Calculated properties

compound	symmetry	expt.	functional	result
CuAlSn$_2$O$_6$	C2/m	-	r2SCAN+rVV10	calculated smallest valence-to-conduction band separation at the same k-point 0.34 eV
PdSeO$_3$	P2$_1$/m	PdSeO3 (P21/m): optical gap 2.71 eV (nanostructure, 2 layers, UV-vis absorption)	DFT-HSE06	calculated smallest valence-to-conduction band separation at the same k-point 3.22 eV; calculated E$_g$^SOC 2.80 eV
Cs$_2$AgAu	Fm$\bar{3}$m	-	DFT-HSE06	calculated smallest valence-to-conduction band separation at the same k-point 0.98 eV; calculated E$_g$^SOC 0.24 eV
rhombohedral GeSe	-	GeSe (Pnma): smallest direct gap 1.15 eV (single crystal, room-temperature absorption), band gap 1.08 eV (powder, optical reflectance)	DFT-HSE06	calculated smallest valence-to-conduction band separation at the same k-point 0.65 eV; calculated E$_g$^SOC 0.65 eV
Y3IrO6	R-3	-	DFT-HSE06	calculated smallest valence-to-conduction band separation at the same k-point 3.85 eV
HfTi$_2$N$_4$	R$\bar{3}$m	-	DFT-r2SCAN	calculated smallest valence-to-conduction band separation at the same k-point 1.20 eV
VO(AsO4)	P4/n	-	DFT-HSE06	calculated smallest valence-to-conduction band separation at the same k-point 3.86 eV
cubic BN	-	density 3.5 g/cm³ (cubic, 298 K); BN (hexagonal (h-BN), P63/mmc): smallest direct gap 6.4 eV (film, 300 K, photocurrent spectroscopy)	HSEsol	calculated smallest valence-to-conduction band separation at the same k-point 10.65 eV; density 3.58 g/cc; energy above the lowest-energy combination of other phases -1280 meV atom⁻¹
CaNb$_2$O$_4$	Pbcm	-	DFT-HSE06	calculated smallest valence-to-conduction band separation at the same k-point 2.36 eV
Cu$_2$SiO$_3$(SeO$_3$)	P$\bar{1}$	-	HSE06+D3	calculated smallest valence-to-conduction band separation at the same k-point 3.47 eV; density 4.23 g/cc
Be$_2$(BO$_3$)(NO$_3$)	P1	-	DFT-r2SCAN	calculated smallest valence-to-conduction band separation at the same k-point 4.29 eV
NaLiTe	P4/nmm	-	DFT-HSE06	calculated smallest valence-to-conduction band separation at the same k-point 3.12 eV
ZnBe$_2$Se$_3$	Cmc2$_1$	-	r2SCAN+rVV10	calculated smallest valence-to-conduction band separation at the same k-point 3.66 eV
MnFeF$_5$	C2/c	-	r2SCAN+U	calculated smallest valence-to-conduction band separation at the same k-point 2.14 eV
Ba$_3$Ru$_2$O$_9$	R$\bar{3}$c	-	DFT-HSE06	calculated smallest valence-to-conduction band separation at the same k-point 0.68 eV
MgCdSe$_2$	I$\bar{4}$2d	-	DFT-HSE06	calculated smallest valence-to-conduction band separation at the same k-point 2.51 eV; density 4.44 g/cc; energy above the lowest-energy combination of other phases 4 meV atom⁻¹